Calculated properties

Task: estimate the Boltzmann equation in r2SCAN+rVV10, with Mg's mass set to 112.4 result for Mg2ZnTe3 (Cc, #9) (temperature: 300, mass of: Mg, mass: 112.4).
Answer: share of the heat-carrying phonons' scattering that is by four-phonon collisions at 300 K by the Boltzmann equation in r2SCAN, with one element's mass changed 15.4 %, free path beyond which half of the heat is carried at 300 K by the Boltzmann equation in r2SCAN, with one element's mass changed 144.7 nm, lattice thermal conductivity along a at 300 K by the Boltzmann equation in r2SCAN, with one element's mass changed 6.17 W/(m K), lattice thermal conductivity along b at 300 K by the Boltzmann equation in r2SCAN, with one element's mass changed 5.56 W/(m K) and lattice thermal conductivity along c at 300 K by the Boltzmann equation in r2SCAN, with one element's mass changed 6.08 W/(m K)

Task: estimate the r2SCAN result for Y2MgS3 (10-13) (P-3m1, #164).
Answer: work function 2.67 eV

Task: estimate the r2SCAN result for Li3Sc2 (I4/mmm).
Answer: net magnetic moment 0.00 μB per atom

Q: What does HSE06 give for CrO2 (Pnma, #62)?
A: The computed least direct gap is 0.80 eV.

Q: What does r2SCAN give for Sc5SbSe4 (Immm)?
A: The volume is 21.4 Å³ per atom.

Task: estimate the r2SCAN result for InTa3N4 (Pm-3m, #221).
Answer: ratio of the second-greatest to the greatest of the three principal plasma energies 1, share of sunlight that a flat surface absorbs 14 %, transmittance of daylight through a film 10 nm thick 48 %, plasmonic quality −ε1/ε2 at 633 nm 4.43, reflectance at 633 nm 91 % and contrast of the reflectance between polarisations at 633 nm 0 points

Q: What does HSE06 give for RbAgHfTe3 (P21/m, #11)?
A: The computed band gap is 0.74 eV.

Task: estimate the r2SCAN+rVV10 result for Mg2HgZn2Se5 (I-4m2).
Answer: density 5.13 g/cm³, energy above competing phases 29 meV/atom and cohesive energy 3.07 eV/atom

Task: estimate the HSE06 result for Aurivillius-phase SrBi2Nb2O9 (Cmc21, #36).
Answer: volume 14.0 Å³ per atom
Measurements on SrBi2Nb2O9 (Cmc21) find a volume of 13.53 Å³/atom (diffraction).

Task: estimate the r2SCAN result for the (110) surface of Li10BaMg2 (Fmmm).
Answer: work function 2.87 eV

Q: What does r2SCAN give for La3Al5O12 garnet?
A: The net magnetic moment is 0.00 μB per atom.

Task: estimate the r2SCAN result for Ag2TiIn (Fm-3m, #225).
Answer: largest atomic moment 1.00 μB, magnetisation 0.00 T, size of the spin polarisation at Fermi level 0.00 % and lead of parallel spins over the best other order -52 meV per magnetic atom

Task: estimate the r2SCAN result for Y2GaS (Cmcm, #63) (remark: without scattering by electrons; metallic, and in good metals electrons carry most of the heat; the lattice part leaves out scattering by electrons, so may be too high).
Answer: lattice thermal conductivity along a at 300 K by the Boltzmann equation in r2SCAN 12.10 W/(m K), lattice thermal conductivity along b at 300 K by the Boltzmann equation in r2SCAN 6.12 W/(m K), lattice thermal conductivity along c at 300 K by the Boltzmann equation in r2SCAN 15.02 W/(m K), mean lattice thermal conductivity with one isotope of each element at 300 K by the Boltzmann equation in r2SCAN 11.27 W/(m K) and lattice thermal conductivity in its best direction at 300 K by the Boltzmann equation in r2SCAN 15.02 W/(m K)

Q: What does PBEsol give for CaAu2O4 (I41/a, #88) (carriers: electrons, per-atom: 0.05)?
A: The superconducting temperature with 0.05 electrons per atom is 1.2 K, the superconducting temperature by anisotropic theory with 0.05 electrons per atom is 2.0 K, the electron-phonon coupling λ with 0.05 electrons per atom is 0.42 and the logarithmic mean energy of the phonons that couple with 0.05 electrons per atom is 23.3 meV.

Q: What does r2SCAN+rVV10 give for ordered RuSe0.5S1.5 (R-3, #148)?
A: The volume is 15.5 Å³ per atom.

Q: What does DD-RSH-CAM with spin-orbit coupling give for Ba2S3 (C2/c)?
A: The computed band gap is 3.51 eV.